Computed values

ordered AlP0.5As0.5 in I-42d by LDA -> bulk modulus 83 GPa
B2 RhIn by PBEsol -> bulk modulus 175 GPa
Hf2CN in P4/mmm by LDA -> bulk modulus 288 GPa
NbRu2Al in Fm-3m, at 9 GPa by PBEsol -> bulk modulus 289 GPa
HfWRuC in P-6m2 by PBEsol -> bulk modulus 265 GPa
BAsO4 (boron arsenate) in I-4, at the lattice parameters of BPO4 by PBEsol -> bulk modulus 71 GPa; vs measured: BAsO4 (I-4): bulk modulus = 49 GPa (powder, high-pressure X-ray diffraction)
BeMoO4 (beryllium molybdate) in I-4 by SevenNet-0 (machine-learned potential) -> bulk modulus 73 GPa
TaVCN in P-6m2 by PBEsol -> bulk modulus 268 GPa
Mg3Bi2 (magnesium bismuthide) in C2/m by PBEsol -> bulk modulus 40 GPa; vs measured: Mg3Bi2 (P-3m1): bulk modulus = 38.4 GPa (resonant ultrasound spectroscopy)
TiNbMo2 in Fm-3m by r²SCAN -> bulk modulus 201 GPa
NbTa2C3 in I4/mmm by PET-OMat-S (machine-learned potential) -> bulk modulus 304 GPa
ordered Mg0.75Cd0.25O in Pm-3m by PET-OMAD-S (machine-learned potential) -> bulk modulus 153 GPa
hexagonal NiSe in P63/mmc by PBEsol -> bulk modulus 138 GPa
rock-salt barium sulfide by PET-OMAD-S (machine-learned potential) -> bulk modulus 45 GPa; vs measured: bulk modulus = 55.6 GPa
rock-salt potassium iodide by PBE -> bulk modulus 11 GPa; vs measured: bulk modulus = 12.15 GPa (295 K, adiabatic)
cubic boron phosphide, at 20 GPa by PBEsol -> bulk modulus 240 GPa; vs measured: BP (cubic zinc-blende, F-43m) at ambient pressure: bulk modulus = 179 GPa (single crystal, 300 K, single-crystal synchrotron XRD in diamond anvil cell)
Pb2CdS2Se in P-3m1 by PBEsol -> bulk modulus 65 GPa
zinc-blende Si0.5Ge0.5 in F-43m, -1.5% (001) biaxial strain by PBEsol -> bulk modulus 88 GPa
Mg8Pb3Ge in Pm-3m by PBEsol -> bulk modulus 42 GPa
KF in Fm-3m, at 10 GPa by PBE -> bulk modulus 74 GPa; vs measured: KF (NaCl structure, Fm-3m) at ambient pressure: bulk modulus = 30.5 GPa (298 K, adiabatic)
CsCl-type LiHg by PBEsol -> bulk modulus 39 GPa
NiAs-type nickel(II) telluride in P6_3/mmc by PET-OMat-S (machine-learned potential) -> bulk modulus 93 GPa; vs measured: bulk modulus = 103 GPa
Nb7Au in Im-3m by PBEsol -> bulk modulus 195 GPa
beta-cristobalite SiO2 in I-42d by PBEsol -> bulk modulus 23 GPa; vs measured: SiO2 (amorphous, vitreous silica): bulk modulus = 37.4 GPa (298 K)
HfTi2N3 in I4/mmm by PET-OMat-S (machine-learned potential) -> bulk modulus 257 GPa
RhAl (rhodium aluminide) in P6_3/mmc by PBEsol -> bulk modulus 189 GPa
ordered In0.5Al0.5P0.5As0.5 in P3m1, -0.75% (0001) biaxial strain by PBEsol -> bulk modulus 73 GPa
ordered Hf0.5Zr0.5Ge0.5Si0.5 in P4/mmm by PBEsol -> bulk modulus 123 GPa
BeCdZnTe3 in P3m1 by PBEsol -> bulk modulus 49 GPa
GaBNAs in P-6m2 by PBE+D3(BJ) -> bulk modulus 74 GPa
GeSi7 in P-4m2 by PET-OMAD-S (machine-learned potential) -> bulk modulus 85 GPa
TaRu2Al in P4/mmm by r²SCAN -> bulk modulus 255 GPa